- Ti3Zn2O in P4132: MACE-MPA-0 (machine-learned potential) K0 146 GPa
- In5Al in Cmmm: BEEF-vdW (remark: doubtful) N(E) within ~0.2 eV of EF 0.376 states/eV per atom
- Co4Pt5Ni in P4/mmm: r2SCAN formation enthalpy -0.1 eV/atom
- H2HgNCl in Pmma: rev-vdW-DF2 cell volume per atom 15 Å³ per atom
- LiAgGa2Se4 in I-4: PBEsol calculated largest energy gap near the Fermi level 1.222 eV, calculated highest occupied to lowest unoccupied eigenvalue gap 1.222 eV [measured: Li0.5Ag0.5GaSe2 (alloy, I-42d): band gap 2.2 eV]
- NaYP2S6 in P-1, neutral phosphorus vacancy defect (site 1 of 2), 40-atom supercell, elemental reference states: LDA (remark: doubtful: it includes the strain energy of another functional's geometry) formation enthalpy 3.3 eV
- Zr5Ti3N8 in Cmm2, Ta substituting for Zr (site 1 of 4), 1 in 10: r2SCAN+SOC (remark: doubtful: it includes the strain energy of another functional's geometry) ΔE_sub 1.5 eV
- MgLaCuGa in F-43m, cadmium-for-magnesium substitution, substituted fraction x = 1/8: PET-OMAD-S (machine-learned potential) ΔE_sub 0.1 eV
- ScIrGa in Pnma, (100) surface, 12.6 Å film: optB86b-vdW work function Φ 3.3 eV
- Ir4Rh (10-11) in R-3m, thickness t = 7.0 Å: vdW-DF-C09 N(E) within ~0.2 eV of EF 1.351 states/eV per atom
- Y3CuGa2Al3 in P31m, neutral Y-on-Al antisite, 27-atom cell: PBEsol N(E) within ~0.4 eV of EF 0.472 states/eV per atom
- Sc2GaAlAs4 in Amm2: SevenNet-l3i5 (machine-learned potential) cell volume per atom 27 Å³ per atom
- In3Ga5Al2As2Sb8 in Pm: PBEsol formation enthalpy -0.1 eV/atom
- SnPt3S4Se4 in P3m1, neutral sulfur-on-platinum antisite (site 2 of 3), 48-atom supercell, elemental reference states: PBEsol (remark: doubtful: it includes the strain energy of another functional's geometry) formation enthalpy 1.5 eV
- InSiTe3 in P-31m, atomically thin sheet, 2 ML: vdW-DF2 cleavage energy Ecl 0.2 J/m2
- YMo6Se8 in R-3, neutral yttrium self-interstitial, 30-atom supercell, elemental reference states: HSE06 (remark: doubtful: it includes the strain energy of another functional's geometry) formation enthalpy -1.5 eV
- Sr3Nb2O8 in R-3m: r2SCAN volumetric mass density 4.686 g/cc, average nearest-neighbor distance 1.988 Å, lattice constant a 5.929 Å, length of lattice vector c 20.14 Å, Sr–neighbour distance averaged over the 4 closest atoms 2.537 Å
- RbMgCrBr6 in P312: r2SCAN+rVV10 direction-averaged hole mass mh (harmonic mean) 3.540 m_0, largest single-site spin moment (m_max) 2.959 μ_B
- AuGaSe2 in I-42m: r2SCAN-L direction-averaged hole mass mh (harmonic mean) 0.586 m_0
- CaMgGe in P4/nmm, neutral magnesium vacancy defect, 48-atom supercell, elemental reference states: PBEsol (remark: doubtful) formation enthalpy 1.4 eV
- KAlTi2O6 (100) in C2/c, thickness t = 8.4 Å: r2SCAN IP 5.0 eV
- lanthanum vanadate in P21/c, sulfur-for-oxygen substitution (site 2 of 4), substituted fraction x = 1/16: HSE06 calculated largest energy gap near the Fermi level 4.080 eV, calculated highest occupied to lowest unoccupied eigenvalue gap 4.080 eV [measured: LaVO4 (P21/c): optical gap 3.4 eV (roughly, from a Tauc plot that assumes an indirect gap, at room temperature, by diffuse reflectance, on a polycrystal)]
- Ca2PdPtO6 in P312: HSE06 energy relative to the composition-weighted average of CaPdO3 and CaPtO3 in their P6322 forms -1.617 meV/atom
- Mo3PtSe2S2Te4 in Cm: PET-MAD-S 1.6 (machine-learned potential) formation enthalpy -0.5 eV/atom